First-principles data

compound, space group, system, theory, volume [Å³ per atom], experimental value
anatase TiO₂, No. 141, uniaxial [100] strain of -1.5%, GFN1-xTB (tight binding), 10.2, "unstrained TiO2 (I41/amd): volume = 11.37 Å³/atom (298 K, diffraction)"
Ba2Pd3O5, Cmmm, -, DFT (PBEsol), 15.6, -